First-principles data

crystal & space group & method & remark & result & experimental value \\
\hline
CuCrO2 & R-3m & PBE0 & - & lattice constant a 2.979 Å; lattice constant c 17.052 Å & a = 2.975, c = 17.102 Å (mcconnellite) \\
Mo2BC & Cmcm & r2SCAN & - & lattice constant a 3.098 Å; lattice constant b 17.408 Å; lattice constant c 3.065 Å & - \\
RbAg$_2$SbS$_4$ & No. 154 & LAK & - & lattice constant a 6.790 Å; lattice constant c 16.986 Å & a = 6.63, c = 16.7 Å (diffraction) \\
delta-erbium(III) sulfide & No. 11 & BLYP & - & lattice constant a 10.229 Å; lattice constant b 4.062 Å; lattice constant c 17.922 Å; cell angle β 98.59 degrees & - \\
tetragonal thallium monoselenide & No. 140 & HSE06+D3 & - & lattice constant a 7.887 Å; lattice constant c 6.928 Å & a = 8.04, c = 7.01 Å (TlSe type) \\
cesium triborate & No. 19 & r2SCANh & - & lattice constant a 6.026 Å; lattice constant b 8.463 Å; lattice constant c 9.604 Å & a = 6.18, b = 8.48, c = 9.17 Å (diffraction, on the paper's own axes) \\
LuCo3B2 & P6/mmm & r2SCAN & - & lattice constant a 4.972 Å; lattice constant c 2.929 Å & a = 4.959, c = 3.035 Å (diffraction) \\
GdRh$_2$Si$_2$ & No. 139 & HSE06+D3 & - & lattice constant a 3.985 Å; lattice constant c 9.833 Å & a = 4.042, c = 9.986 Å (ThCr2Si2-type tetragonal, powder X-ray diffraction) \\
Cs$_3$Bi$_2$I$_6$Cl$_3$ & No. 164 & r2SCAN+D4 & - & lattice constant a 8.291 Å; lattice constant c 10.026 Å & a = 8.244, c = 10.034 Å (trigonal layered <111> halide perovskite, 300 K, synchrotron powder XRD refinement) \\
CsSmCdSe$_3$ & No. 63 & HSE06 & - & lattice constant a 4.346 Å; lattice constant b 16.233 Å; lattice constant c 11.324 Å & a = 4.3, b = 15.779, c = 11.201 Å (153 K, diffraction, on the paper's own axes) \\
stephanite (Ag$_5$SbS$_4$) & - & HSE06 & - & lattice constant a 7.709 Å; lattice constant b 12.659 Å; lattice constant c 9.178 Å & a = 7.833, b = 12.458, c = 8.527 Å (diffraction, on the paper's own axes) \\
CsMnBr3 & P63/mmc & RPBE & - & lattice constant a 8.208 Å; lattice constant c 6.721 Å & a = 7.618 Å (CsNiCl3 type) \\
perovskite MgNi$_3$C & - & LAK & - & lattice constant a 3.830 Å & a = 3.811 Å (cubic antiperovskite) \\
LaOBr & P4/nmm & PBE & it relaxed far from the starting structure & lattice constant a 4.086 Å; lattice constant c 8.845 Å & a = 4.159, c = 7.392 Å \\
tetragonal perovskite lead titanate & - & rVV10 & - & lattice constant a 3.885 Å; lattice constant c 4.510 Å & a = 3.902, c = 4.156 Å (tetragonal perovskite, single crystal, 298 K, neutron diffraction) \\
wurtzite magnesium telluride & No. 186 & LDA & - & lattice constant a 4.512 Å; lattice constant c 7.332 Å & a = 4.54, c = 7.395 Å \\
NdScO3 & Pnma & PBE+D3 & - & lattice constant a 5.799 Å; lattice constant b 8.017 Å; lattice constant c 5.572 Å & a = 5.777, b = 8.007, c = 5.581 Å (diffraction, on the paper's own axes) \\
tetragonal gadolinium dicarbide & - & B3LYP & - & lattice constant a 3.788 Å; lattice constant c 6.286 Å & a = 3.722, c = 6.295 Å \\
silver tantalate & No. 161 & revPBE & - & lattice constant a 5.621 Å; lattice constant c 14.008 Å & a = 5.528, c = 13.716 Å (trigonal) \\
Hg$_3$AsS$_4$Br & No. 186 & r2SCAN+rVV10 & - & lattice constant a 7.476 Å; lattice constant c 9.281 Å & a = 7.43, c = 9.364 Å (hexagonal) \\
CsCl-type RhGa & - & HSE06 & - & lattice constant a 2.999 Å & a = 3.003 Å (diffraction) \\
L21 Ni$_2$ZrSn & - & r2SCAN+D3 & - & lattice constant a 6.232 Å & a = 6.276 Å (diffraction) \\
cubic indium arsenide & No. 216 & r2SCAN0 & - & lattice constant a 6.067 Å & a = 6.06 Å (cubic) \\
alpha-Li2IrO3 & C2/m & optB86b-vdW & - & lattice constant a 5.046 Å; lattice constant b 8.943 Å; lattice constant c 5.113 Å; cell angle β 109.00 degrees & a = 5.175, b = 8.936, c = 5.119 Å (single crystal, 295 K, single-crystal X-ray diffraction, on the paper's own axes) \\
AlI3 & P21/c & r2SCAN0 & - & lattice constant a 9.813 Å; lattice constant b 6.315 Å; lattice constant c 12.272 Å; cell angle β 108.15 degrees & - \\
Tl2Te3 & Cc & r2SCAN0 & - & lattice constant a 12.139 Å; lattice constant b 6.893 Å; lattice constant c 10.620 Å; cell angle β 123.20 degrees & - \\
pyrite-type nickel diselenide & No. 205 & vdW-DF3-opt2 & - & lattice constant a 5.898 Å & a = 5.96 Å (pyrite) \\
Nd$_3$Ni$_{13}$B$_2$ & No. 191 & r2SCAN+rVV10 & - & lattice constant a 4.974 Å; lattice constant c 10.795 Å & a = 5.005, c = 10.904 Å (hexagonal, X-ray diffraction) \\
chalcopyrite copper indium telluride & - & vdW-DF2 & - & lattice constant a 6.498 Å; lattice constant c 13.063 Å & a = 6.205, c = 12.363 Å (chalcopyrite) \\
Co$_2$Al$_5$ & No. 194 & HSE06+D3 & - & lattice constant a 7.476 Å; lattice constant c 7.415 Å & a = 7.68 Å (hP28) \\
MnIrSn & No. 216 & r2SCAN & - & lattice constant a 6.142 Å & a = 6.182 Å (diffraction) \\
ZrSnS$_3$ & No. 62 & optB86b-vdW & - & lattice constant a 9.229 Å; lattice constant b 3.724 Å; lattice constant c 13.770 Å & a = 9.188, b = 3.717, c = 13.839 Å (diffraction, on the paper's own axes) \\